Computed values

Formula  Symmetry  Case  Theory  Remark  Result  experimental value
silver gallium ditelluride (AgGaTe₂)  I4̄2d  -0.75% [110] uniaxial strain  evGW@r²SCAN  -  calculated E_g^dir 1.321 eV  unstrained AgGaTe2 (I-42d): band gap = 1.32 eV
Ca3Ti2O7  I4/mmm  -  HSE06  -  mean atomic volume 12.0 Å^3/atom  -
InGaS2Se  Cm  +1.5% biaxial strain in the (001) plane  MACE-MPA-0 (machine-learned potential)  -  lowest q = 0 optical phonon frequency ν_opt (minus sign if imaginary) 26.71 cm^-1  -
Cs3RbPd2Te4  C2  at 2 GPa  r2SCAN  doubtful  average high-frequency dielectric constant 6.740; n_avg (long-wavelength limit, mean over directions) 2.596  -
Ru2Co  P-62m  -  HISS  -  calculated E_gap 0.00 eV  -
GePb₂C₂Sn  I4̄m2  -  HSE06  doubtful: the cell is unstable against strain in DFT  elastic stiffness c11 125.3 GPa; elastic stiffness c12 27.07 GPa; elastic stiffness c13 56.61 GPa; elastic stiffness c33 81.80 GPa; elastic stiffness c44 -85.08 GPa  -
Sr₂ZrPdO₆  Fm3̄m  -  r²SCAN+D3(BJ)  doubtful  direction-averaged hole mass m_h (harmonic mean) 2.068 mₑ  -
wurtzite beryllium monosulfide  -  -  optB86b-vdW  -  mean atomic volume 14.4 Å^3/atom  -
LuIn2S4  Imma  -  r2SCAN  -  mean atomic volume 24.5 Å^3/atom  -
potassium sulfhydrate (KHS)  R3m  -  r2SCAN  -  mean atomic volume 23.1 Å^3/atom  -
Sc₂NiAl  P4/mmm  keeping the Sc₂NiIn lattice  MS0  doubtful  average Fermi velocity 4.771 10⁵ m/s  -
dicobalt carbide (Co₂C)  Pnnm  (001) in-plane biaxial strain of -1.5%  HSE06  -  density of states within about 0.2 eV of the Fermi energy 0.451 states/eV per atom; energy difference ΔE with respect to the unstrained lattice 6.022 meV atom⁻¹; direction-averaged in-plane stress σ_ip (positive for tension) -7.512 GPa  -
ordered Ga₀.₈Al₀.₂P  R3m  -  PBEsol  -  formation energy -0.44 eV/atom  -
SnHfO₃  R3̄c  -  MS0  -  direction-averaged hole mass m_h (harmonic mean) 0.541 mₑ; structural energy difference relative to the R3m form 93.68 meV atom⁻¹  -
Pt3Al  Pm-3m  -1.6% biaxial strain in the (110) plane  LDA  without LO-TO splitting  highest Γ-point phonon frequency 259 cm^-1  -
HfW₂NbSi₄  Pm  -  optB88-vdW  -  calculated E_gap 0.00 eV  -
ordered Zr₀.₅Hf₀.₅Ru  Fm3̄m  -  PBEsol  -  mean atomic volume 16.7 Å^3/atom  -
HfMoSn₂S₈  C2/m  -  r²SCAN+SOC  -  formation energy -0.79 eV/atom  -
VTi₃Si₂Ge₂  Pmmm  -  r2SCAN  -  density of states within about 0.2 eV of the Fermi energy 0.593 states/eV per atom  -
ordered AlAs₀.₈Sb₀.₂  I4̄m2  -1% [001] uniaxial strain  PBEsol  -  lowest q = 0 optical phonon frequency ν_opt (minus sign if imaginary) 57.03 cm^-1; directionally averaged lattice thermal conductivity κ_L at 300 K 32.31 W/m-K; κ_ph(300 K) perpendicular to the c axis 38.27 W/m-K; direction-averaged lattice contribution to the thermal conductivity at 300 K with every element isotopically pure 32.53 W/m-K  -
Ga2O3  Pbcn  +2% biaxial strain in the (100) plane, other dimensions held  DD-r²SCANH  -  calculated E_gap 4.90 eV  unstrained Ga2O3 (β, C2/m): band gap = 4.8 eV (298 K)
Ag2CdSiSSe3  Cm  -1% biaxial strain in the (001) plane  PBEsol  -  energy difference ΔE with respect to the unstrained lattice 0.790 meV atom⁻¹; direction-averaged in-plane stress σ_ip (positive for tension) -0.532 GPa  -
Ba2SrO3  Immm  -  HSE06  -  calculated E_g^dir 3.555 eV  -
Mg3Co4Si4  I-43m  -  r2SCAN  -  density of states within about 0.4 eV of the Fermi energy 0.405 states/eV per atom  -
H₂Pb₂SOI₂  Cm  -  rVV10  -  highest Γ-point phonon frequency of the simulation cell 3558 cm^-1  -
Cr3FeAl4  P4/mmm  -  PBEsol  not the ground state  lowest q = 0 optical phonon frequency ν_opt (minus sign if imaginary) 133.8 cm^-1  -
ZrSnSe2Te2  C2/m  -  HSE06  -  calculated E_gap 0.00 eV  -
zinc-blende carborundum  -  (111) in-plane biaxial strain of +3%  PBEsol  -  lowest q = 0 optical phonon frequency ν_opt (minus sign if imaginary) 724.2 cm^-1  -
NiCu4  I4/m  -2.4% biaxial strain in the (001) plane  EAM (force field)  -  lowest q = 0 optical phonon frequency ν_opt (minus sign if imaginary) 163.6 cm^-1  -
AgAuInAlS₂Se₂  C2  -  MACE-MPA-0+D3(BJ) (machine-learned potential)  -  mean atomic volume 23.8 Å^3/atom  -
BaPtIrGe2  I-4m2  -  r²SCAN+SOC  -  mean atomic volume 21.9 Å^3/atom  -
BaZn₂Sb  P4mm  -  PET-OMat-S (machine-learned potential)  -  mean atomic volume 29.7 Å^3/atom  -